Crystal	Space group	Case	Method	Remark	Result	experiment
CdS	P63mc	+1% biaxial strain in the (10-10) plane	DFT-LDA	-	theoretical electronic band gap 0.78 eV	unstrained CdS (hexagonal (greenockite)): band gap = 2.42 eV (direct)
Al1 As1 B2 N2	Cm, no. 8	-	GGA-PBEsol	-	electronic DOS in a window of about ±0.2 eV centered on the Fermi energy 0.148 states/eV per atom	-
calcium-ferrite-type CaCo2O4	-	-	HSE	-	theoretical electronic band gap 3.49 eV	-
ordered Zr1.5Ti0.5O3Se	Pm, no. 6	at a pressure of 3 GPa	r²SCAN	-	volume per atom 14.7 Å3/atom	-
ordered Zr0.5Ti2.5CN	C2, no. 5	-	revTPSS	-	electronic DOS in a window of about ±0.2 eV centered on the Fermi energy 0.760 states/eV per atom	-
C1 Hf1 N1 Zr1	P2/m, no. 10	-	MACE-MPA-0 (machine-learned potential)	-	volume per atom 12.3 Å3/atom	-
bismuth trichloride	-	2D sheet	DFT-LDA	-	theoretical electronic band gap 3.29 eV	-
trigonal Se	P3121	-	GGA-PBEsol	doubtful: it relaxed to a cell whose proportions differ from the given one's by over 8%	G_VRH 19.70 GPa; Young's modulus E in the Hill approximation 48.25 GPa; C11 37.12 GPa; C12 10.50 GPa; C13 28.91 GPa	shear modulus = 6.6 GPa (trigonal gray, polycrystal), Young's modulus = 24 GPa, C11 = 19.8 GPa (at room temperature, on a single crystal), C12 = 7.1 GPa (hexagonal, single crystal, 300 K), C13 = 26.2 GPa (hexagonal, single crystal, 300 K)
WC-type VN	P-6m2	-	CHGNet 0.3.0 (machine-learned potential)	without LO-TO splitting	ω_max(Γ) 339 cm^-1	-
SbVN2Cl2	-	sheet, -0.8% biaxial strain in its plane	GGA-PBE	-	work function 5.64 eV	-
Re1 Se4 W1	P-6m2, no. 187	at a pressure of 1 GPa	PBE+D3(BJ)	-	electronic DOS in a window of about ±0.2 eV centered on the Fermi energy 0.550 states/eV per atom; largest single-site spin moment (m_max) 0.001 Bohr magnetons	-
ordered Cd0.5Hg0.5S0.5Te0.5	P3m1, no. 156	(0001)-plane biaxial strain: +1.6%	GGA-PBEsol	-	min. optical phonon freq. at Γ (imag. as negative) 23.66 cm^-1	-
ordered LiTa0.5Nb0.5O3	R-3, no. 148	(0001)-plane biaxial strain: +2.4%	GGA-PBEsol	-	ΔE vs. the undeformed cell 8.268 meV/atom; mean in-plane stress σ∥ (positive = tensile) 5.487 GPa	-
Ga2 In1 O6 Sc1	R3, no. 146	-	GGA-PBEsol	-	electron band mass 0.29 m_e	-
delafossite copper indium oxide	R-3m, no. 166	-	GGA-PBEsol	doubtful	mean Cu-site bond distance (CN = 2) 1.824 angstrom	-
In1 N6 Sc4 Y1	C2/m, no. 12	(001)-plane biaxial strain: +2.4%	r²SCAN	doubtful	ΔE vs. the undeformed cell 18.35 meV/atom	-
Ir1 Mo1	R-3m, no. 166	-	GGA-PBEsol	-	cell length a 2.732 angstrom; lattice parameter c 13.56 angstrom; calculated density 16.37 g/cc; mean nearest-neighbour (NN) spacing 2.732 angstrom; shortest bond length from Ir to its first coordination sphere 2.732 angstrom; longest Ir bond length in the first coordination shell 2.756 angstrom	-
K3 Nb1 O8	I-42m, no. 121	-	GGA-PBEsol	without LO-TO splitting	ω_max(Γ) 911 cm^-1	highest zone-centre phonon = 840 cm⁻¹ (powder, room-temperature Raman)
zirconium(IV) sulfide	-	2D sheet, in-plane strain: -2%, biaxial	GFN1-xTB (tight binding)	-	theoretical electronic band gap 1.10 eV	-
S4 V1 W1	P-3m1, no. 164	-	DFT-LDA	-	electronic DOS in a window of about ±0.4 eV centered on the Fermi energy 0.381 states/eV per atom; spin polarisation in the vicinity of the Fermi level -3.45 %; largest single-site spin moment (m_max) 0.209 Bohr magnetons	-
NaPO3	R3m	-	rev-vdW-DF2	-	directional harmonic mean hole mass ⟨1/mh*⟩⁻¹ 2.215 m_e	-
Co1 Cu1 La2 Sb4	P-4m2, no. 115	(001)-plane biaxial strain: -0.75%	WC	doubtful	net magnetization 0.14 Bohr magnetons per atom	-
As1 In8 N7	Cm, no. 8	(100)-plane biaxial strain: -1%	PET-MAD-S 1.6 (machine-learned potential)	-	ΔE vs. the undeformed cell 2.146 meV/atom; mean in-plane stress σ∥ (positive = tensile) -2.115 GPa	-
ordered InAs0.25Sb0.75	P3m1, no. 156	-	GGA-PBEsol	-	electronic DOS in a window of about ±0.2 eV centered on the Fermi energy 0.040 states/eV per atom	-